Calculated properties

DFT-HSE06 predicts that HfSSe (P3m1) has a calculated smallest direct gap of 2.404 eV. DFT-PBE gives GaBP₂ (P-4m2) (at 5 GPa) a calculated smallest direct gap of 0.646 eV. DFT-PBEsol predicts that SnGeSi2O8 (P1) has a calculated smallest direct gap of 3.161 eV. HSE06@PBE predicts that SiGe5N8 (Pm) (+3% biaxial strain in the (001) plane) has a calculated smallest direct gap of 3.162 eV. GW (G0W0 from PBE) predicts that GeSiO₄ (Cmmm) (-1% uniaxial strain along [100]) has a calculated smallest direct gap of 5.120 eV. HSE06@PBE predicts that MgGeO₃ (R32) has a calculated smallest direct gap of 4.478 eV. Measurements on MgGeO3 (Pbca) find an optical gap of 5.68 eV (polycrystal, 295 K, diffuse reflectance). DFT-PBE predicts that GeSi₃ (P2/m) (-1% uniaxial strain along [100]) has a calculated smallest direct gap of 0.399 eV. DFT-HSE06 gives Ga4AlP5 (R3m) a calculated smallest direct gap of 2.585 eV. GFN1-xTB (tight binding) predicts that Ti3GeO8 (Cm) (-3% biaxial strain in the (100) plane) has a calculated smallest direct gap of 2.076 eV. DFT-r2SCAN gives PbSi₄C₅ (I-4m2) a calculated smallest direct gap of 1.188 eV. r2SCAN+D3(BJ) predicts that K₂ClBr (R-3m) (+1% biaxial strain in the (0001) plane, other dimensions held) has a calculated smallest direct gap of 5.248 eV. GLLB-SC predicts that HfZr₂TiO₈ (Pm) has a calculated smallest direct gap of 5.185 eV. MS2 gives ScLuO3 (P3m1) (at 10 GPa) a calculated smallest direct gap of 4.329 eV. HSE06@PBE gives TlGeI₃ (P2₁/m) a calculated smallest direct gap of 2.716 eV. BLYP predicts that 8H-SiC (P6₃mc) (+3% biaxial strain in the (0001) plane) has a calculated smallest direct gap of 3.103 eV. When unstrained SiC (3C, F-43m) is measured, the smallest direct gap is 6.0 eV (298 K). HSE06@PBE predicts that InGaPAs (R3m) (+1% biaxial strain in the (0001) plane, other dimensions held) has a calculated smallest direct gap of 0.457 eV. GW (G0W0 from PBE) predicts that MgCdZn2O4 (Amm2) (+2% uniaxial strain along [100]) has a calculated smallest direct gap of 1.704 eV. HSE03 predicts that baddeleyite-type TiO2 (P21/c) (-1.5% biaxial strain in the (010) plane) has a calculated smallest direct gap of 3.447 eV. In the lab, unstrained TiO2 (anatase, I41/amd) shows a smallest direct gap of 3.98 eV (experiment quoted from earlier work). GW (G0W0 from LDA) gives rhombohedral BaTiO₃ (R3m) a calculated smallest direct gap of 4.786 eV. In experiments on BaTiO3 (P4mm), the smallest direct gap is 3.05 eV (298 K, optical absorption). DFT-PBE predicts that PbZnSeTe (P3m1) has a calculated smallest direct gap of 1.098 eV. HSEsol predicts that In₃GaAs₄ (P-43m) has a calculated smallest direct gap of 0.164 eV. As measured, In3GaAs4 (alloy, F-43m) has a band gap of 0.57 eV (13 K, photoluminescence). PBE0@PBE predicts that ZnO (+0.5% uniaxial strain along [11-20]) has a calculated smallest direct gap of 3.277 eV. Measurements on unstrained ZnO (P63mc) find a band gap of 3.2 eV (300 K). WC predicts that CuAlTi₂O₆ (R3) (+2.4% biaxial strain in the (0001) plane, other dimensions held) has a calculated smallest direct gap of 1.086 eV. DFT-HSE06 gives GaP a calculated smallest direct gap of 2.375 eV. Measurements on it find a smallest direct gap of 2.78 eV (zincblende, 300 K, at zone centre). HSE06@PBE predicts that AgNaF₂ (R-3m) has a calculated smallest direct gap of 3.611 eV. GW (G0W0 from PBE) predicts that NaGaH₄ (P4₂/nmc) has a calculated smallest direct gap of 6.103 eV. PBE+U predicts that Ba₂CaMoO₆ (Fm-3m) has a calculated smallest direct gap of 2.368 eV. DFT-PBE predicts that SnMoO₅ (Pm) has a calculated smallest direct gap of 1.353 eV. HSEsol gives ZrTi₃O₈ (P3m1) a calculated smallest direct gap of 4.888 eV. DFT-HSE06 gives CaZnO₂ (P3m1) (-1.5% biaxial strain in the (11-20) plane) a calculated smallest direct gap of 3.322 eV. HSE06@PBE gives SnSiC₂ (P3m1) a calculated smallest direct gap of 2.480 eV. DFT-HSE06 predicts that matlockite-type BaFBr (-2.4% uniaxial strain along [110]) has a calculated smallest direct gap of 5.946 eV. In the lab, unstrained BaFBr (P4/nmm) shows a band gap of 8.3 eV (excitation spectrum threshold).